{"compound": "Sc4PdIn3", "space_group": "P4/mmm", "system": "(110) surface, 11.6 Å film", "method": "HSEsol", "computed band-gap energy [eV]": 0.00}
{"compound": "MnNi2O4", "space_group": "Fd-3m", "method": "PET-OMat-S (machine-learned potential)", "GH [GPa]": 14.95, "Hill Young's modulus EH [GPa]": 43.39, "elastic stiffness coefficient c11 [GPa]": 160.9, "elastic stiffness coefficient c12 [GPa]": 143.1, "elastic stiffness coefficient c44 [GPa]": 21.15, "highest Γ-point phonon frequency of the simulation cell [cm-1]": 472.2}
{"compound": "GeSn2Te4", "space_group": "P-1", "system": "Sb_Sn defect, 1 out of 10", "method": "HSE06", "substitution energy [eV]": 0.29}
{"compound": "Co5Fe4HfZr2", "space_group": "P1", "method": "PBEsol", "computed band-gap energy [eV]": 0.00}
{"compound": "CoFe", "space_group": "Pm-3m", "method": "LDA", "cell volume per atom [A^3/atom]": 10.6, "measured": "volume = 11.66 Å³/atom (diffraction)"}
{"compound": "InRh5Ta4", "space_group": "P4/mmm", "method": "MACE-MPA-0 (machine-learned potential)", "bulk elastic modulus [GPa]": 198}
{"compound": "Cs2Rb2RhO4", "space_group": "Cm", "method": "r2SCAN", "photon energy at which the absorption coefficient reaches 10 μm⁻¹ [eV]": 1.961, "reflectance at 589 nm [%]": 24.08, "optical constant n at 589 nm": 2.658, "imaginary part of the refractive index at 589 nm": 0.789, "optical constant n at 193 nm": 1.745, "imaginary part of the refractive index at 193 nm": 1.219}
{"compound": "La6Ru2Zn", "space_group": "C2/m", "system": "(010) face, t_film = 5.2 Å", "method": "PBEsol", "surface formation energy [J/m^2]": 0.67}
{"compound": "HfPd3", "system": "slab cut parallel to the (0001) plane, thickness ≈ 12 Å, Pt substituted for the outermost Pd", "method": "r2SCAN", "work function φ [eV]": 5.20}
{"compound": "CoFeMn2", "space_group": "R3m", "system": "(11-20) face, t_film = 3.6 Å", "method": "PBEsol+DMFT", "largest paramagnetic-state d-shell local moment at long times [μ_B]": 3.587, "largest unscreened (instantaneous) d-shell local moment [μ_B]": 3.735}
{"compound": "In2NTi6", "space_group": "P4/mmm", "system": "Ga_In defect, 1 out of 8", "method": "r2SCAN", "unit-cell parameter a [Å]": 4.165, "unit-cell edge length c [Å]": 8.258, "average distance from the impurity site to the 12 nearest atoms [Å]": 2.855, "ΔV/V (per-atom volumes) [%]": -1.081}
{"compound": "AlAs5B2Ga2", "space_group": "R3m", "system": "Ge_Ga defect (site 2 of 2), 1 out of 6", "method": "PET-OMat-S (machine-learned potential)", "substitution energy [eV]": 0.86}